Simulation summary

Within r2SCAN+rVV10 with HSE06 band edges, N on S's site in HfS3 [P21/m] (site 2e at 0.62 0.25 0.83) is found to have a (+/0) donor level above the valence band of 0.28 eV, a (+/0) donor level below the conduction band of 1.70 eV, a (0/−) acceptor level above the valence band of 1.22 eV and a (0/−) acceptor level below the conduction band of 0.75 eV. Within r2SCAN with HSE06 band edges, C on O's site in Bi10Mo3O24 [C2] (site 4c at 0.18 0.14 0.84, in the growth that favours it most) (remark: further charges may be stable) is found to have an E_f(q = -2, E_F = E_VBM) of 9.22 eV. Nb₂PtSe₄S₂ [C2/m] was studied in r2SCAN+rVV10, where its E_exf equals 22.8 meV Å⁻², its per-atom exfoliation energy equals 79 meV per atom, its single-layer electronic density of states at the Fermi energy equals 0.19 per eV per atom, its VB–CB overlap (monolayer) equals 0.51 eV and its work function W of the 2D sheet equals 5.44 eV. Within r2SCAN, a dilute As solute in Mg2Cu3Si [P63/mmc] (remark: it replaces Si; with a chemical potential of -0.85 eV for the replaced atom) is found to have a heat of solution ΔH_sol from the pure element of -0.77 eV. Within HSE06, F_O–F_O in zinc oxide (ZnO) is found to have a defect magnetic moment μ in the q = +2 state of 0 μB. The point defect v_O in gallium aluminum oxide (Ga₃AlO₆) [P1̄] (site 2i at 0.23 0.33 0.39) was studied in r2SCAN with HSE06 band edges (remark: further charges may be stable), where its PL FWHM (300 K, hole capture, initial charge 0) equals 0.70 eV. Within r2SCAN, tantalum molybdenum oxide (Ta₂MoO₆) [C2/m] is found to have a distance between the nearest tantalum and oxygen atoms of 1.97 Å and a distance between the nearest molybdenum and oxygen atoms of 2.05 Å. Within r2SCAN, the (100) surface of Al [Im-3m] (ending in Al over Al) is found to have an electron work function of 4.22 eV. Experiment gives Al (Fm-3m) a work function of 4.2 eV (single crystal, (100) face, photoelectric). The point defect Al_Ge in Na₄GeO₄ [P1̄] was studied in r2SCAN with HSE06 band edges (remark: further charges may be stable), where its (0/−) acceptor level above the valence band equals 2.60 eV and its (0/−) acceptor level below the conduction band equals 2.06 eV. Auᵢ diffusion in bixbyite In₂O₃ (q = +1) was studied in CCSD(T) embedded in RPA+ (remark: this method missed its lab check), where its 3D migration barrier equals 0.95 eV. A (100) slab of Ca-Ir-Al compound Ca₂Ir₃Al₉ [Cmcm] (terminated by CaIrAl₂ over Al) was studied in r2SCAN, where its surface formation energy equals 1.54 J m⁻². A (103) slab of SnGe₄Te₅ [Immm] (terminated by GeTe over GeTe and SnTe) was studied in r2SCAN+rVV10, where its mean in-plane tensile surface stress equals -0.3 N/m.